According to rVV10, a two-dimensional crystal of Ge2Sb4SeTe7 (Cm) (thickness of 2 layers) has a computed energy gap of 0.00 eV. According to GGA-PBEsol, the (11-20) facet of AuBiCuSn (P3m1) (6.7-Å-thick slab) has a computed energy gap of 0.00 eV. At the GGA-PBE level, Hf2TiCN2 (P-3m1) shows a computed energy gap of 0.00 eV. According to r2SCAN+rVV10, a sheet of InSbTe3 (R3m) (1 layer) has a computed energy gap of 0.42 eV. At the GGA-PBE level, the (110) surface of Co2FeAl (Fm-3m) (6.0 Å film) shows a computed energy gap of 0.00 eV. In the lab, FNa (Fm-3m) shows a band gap of 11.5 eV (approximate). At the GW (G0W0 from PBE) level, B1 FNa shows a computed energy gap of 10.73 eV. Measurements on bulk CsGaSe3 (monoclinic, one-dimensional chains with diselenide units, P21/c) find a band gap of 2.17 eV (powder, UV/vis diffuse reflectance). According to DFT-LDA, the (010) facet of CsGaSe3 (P21/c) (6.4-Å-thick slab) has a computed energy gap of 1.92 eV. According to PBE+D3, As3Bi2Br3In2 (Cm) (remark: doubtful: the gap is so narrow that the bands may be crossed or inverted) has a computed energy gap of 0.07 eV. When In0.5Ga0.5N (alloy, wurtzite, P63mc) is measured, the band gap is 1.75 eV (film, 295 K, optical absorption). According to RPBE, the (110) facet of GaInN2 (I-42d) (5.1-Å-thick slab) has a computed energy gap of 0.71 eV. According to GGA-PBEsol, the (001) surface of Ta2NbC3 (Immm) (18.9 Å film) has a computed energy gap of 0.00 eV. According to r2SCAN meta-GGA, Ba4Cl7I (Pm) has a computed energy gap of 4.75 eV. At the HSE03 level, Li4Cl3Br (R-3m) shows a computed energy gap of 6.09 eV. According to vdW-DF-cx, the (110) surface of B2 HfRu (Pm-3m) (11.3 Å film) has a computed energy gap of 0.00 eV. According to HSE06 hybrid DFT, N2ScY (P4/mmm) has a computed energy gap of 1.02 eV. According to GGA-PBEsol, C2HfTa (P4/mmm) has a computed energy gap of 0.00 eV. According to HSE06 hybrid DFT, a film with its surfaces parallel to the (001) planes of Al12Ta (~8 Å thick) has a computed energy gap of 0.00 eV. At the LAK level, InO3Sc (R3c) shows a computed energy gap of 3.54 eV. According to r2SCAN meta-GGA, the (11-20) facet of GeSb2Se4 (R-3m) (5.7-Å-thick slab) (remark: doubtful: the cell's symmetry or starting geometry may have kept it from a lower structure) has a computed energy gap of 0.00 eV. According to r2SCAN+rVV10, a two-dimensional crystal of BiS3Sb (Cm) (1 ML) has a computed energy gap of 1.50 eV. According to DFT-LDA, the (11-20) facet of CdO2Zn (P3m1) (6.8-Å-thick slab) has a computed energy gap of 1.02 eV. At the GGA-PBEsol level, RuSi2 (Fm-3m) shows a computed energy gap of 0.00 eV. In the lab, bulk Nb (Im-3m) shows a band gap of 0 eV (a metal, no gap). According to WC, the (110) facet of body-centered cubic Nb (7.0-Å-thick slab) has a computed energy gap of 0.00 eV. At the HSE06 hybrid DFT level, GeS4SbScSeSn (P3m1) shows a computed energy gap of 1.10 eV. According to HSE06@PBE, the (11-20) facet of AlGaN2 (P3m1) (7.8-Å-thick slab) has a computed energy gap of 3.50 eV. Measurements on MoTe2 (P63/mmc) find an optical gap of 1.1 eV (monolayer, direct). According to DFT-LDA, a two-dimensional crystal of 2H-MoTe2 (thickness of 2 layers) has a computed energy gap of 0.95 eV. According to rev-vdW-DF2, a two-dimensional crystal of MoTe4W (Pmma) (thickness of 2 layers) has a computed energy gap of 0.98 eV. According to DFT-LDA, the (110) facet of Al2CuRu (P4/mmm) (8.6-Å-thick slab) has a computed energy gap of 0.00 eV. According to PBE0@PBE, a two-dimensional crystal of GaInSSe (R3m) (1 ML) has a computed energy gap of 2.90 eV. At the PBE0@PBE level, Ca4BiSbO (Cmcm) shows a computed energy gap of 2.31 eV. In experiments on bulk Se2Sn (P-3m1), the band gap is 1.0 eV. According to HSE06@PBE, a two-dimensional crystal of CdI2-type Se2Sn (1 ML) has a computed energy gap of 1.38 eV. At the GGA-PBE level, the (010) surface of InGa2Sb3 (Imm2) (6.7 Å film) (remark: doubtful: the gap is so narrow that the bands may be crossed or inverted) shows a computed energy gap of 0.09 eV. According to HSE03, the (001) facet of HfO4Zr (P21/c) (10.7-Å-thick slab) has a computed energy gap of 4.85 eV.